{"compound": "β-PdCu", "lab value": "formation enthalpy = -25.3 kJ/mol", "method": "PET-OMat-S (machine-learned potential)", "formation energy [eV per atom]": -0.13}
{"compound": "NiZnSi", "space_group": "Pmmm", "method": "SevenNet-0 (machine-learned potential)", "formation energy [eV per atom]": -0.30}
{"compound": "Sr₄MgZnAl₂In₄", "space_group": "P1, triclinic", "method": "r2SCAN", "formation energy [eV per atom]": -0.44}
{"compound": "Pb₃SnSe₄", "space_group": "C2/m, monoclinic", "method": "LAK", "formation energy [eV per atom]": -0.61}
{"compound": "Sr₂AlO₃H", "space_group": "I4mm, tetragonal", "method": "r2SCAN", "formation energy [eV per atom]": -2.66}
{"compound": "Ge₂SSe₃", "space_group": "Cm, monoclinic", "method": "rVV10", "formation energy [eV per atom]": -0.21}
{"compound": "Y2Ni2Cu", "space_group": "Immm", "method": "PBEsol", "formation energy [eV per atom]": -0.38}
{"compound": "VRu₂Si", "space_group": "P4/mmm, tetragonal", "method": "RPA@r²SCAN", "formation energy [eV per atom]": -0.51}